First-principles data

sperrylite (platinum diarsenide) by SevenNet-l3i5 (machine-learned potential) -> energy of formation -0.53 eV/atom; vs observed: formation enthalpy -175.7 kJ/mol (powder, 298 K, torsion effusion decomposition pressures)
HfPbGe2 (space group P-4m2) by PW91 (remark: doubtful: it includes the strain energy of another functional's geometry) -> energy of formation 0.38 eV/atom
Ni4MnCu3 (space group I4/mmm) by DFT (PBE) -> energy of formation 0.00 eV/atom
PdFeGaAl (space group P4mm) by DFT (PBEsol) -> energy of formation -0.54 eV/atom
NaSbTe2 (space group P3m1) by PET-OMat-S (machine-learned potential) -> energy of formation -0.35 eV/atom
CuS (space group P63mc) by DFT (PBE) -> energy of formation -0.17 eV/atom; vs observed: CuS (hexagonal, P63/mmc): formation enthalpy -53 kJ/mol
CsBaClI2 (space group Pmmm) by PET-OMAD-S (machine-learned potential) -> energy of formation -1.94 eV/atom
BiSbSeTe2 (space group P21/m) by PBE+D3(BJ) -> energy of formation -0.24 eV/atom